Simulation summary

Within WC, an isolated sheet of As6SSe4Te4 (lattice parameters set to Sb6SSe4Te4 values) (remark: doubtful: a control may not isolate what it is meant to, or may not be quite as described) is found to have a computed energy band gap of 0.9 eV.
Within vdW-DF-C09, MnBr2 (P42/mnm) (remark: not the ground state) is found to have a computed energy band gap of 0.8 eV. Experiment gives MnBr2 (P-3m1) a band gap of 5.1 eV (film, 2 layers, 1.7 K, scanning tunnelling spectroscopy).
Within PBEsol, a sheet of FeSe (+1% biaxial strain in its plane) (remark: doubtful) is found to have a density of states within about 0.2 eV of the Fermi energy of 0.658 states/eV per atom, a strain-induced change in total energy of 1.843 meV per atom and an avg. in-plane σ_2D (tension > 0) of 0.861 N/m.
TaNbMo3Mn (R3m) was studied in MACE-MPA-0 (machine-learned potential), where its B_0 equals 191 GPa.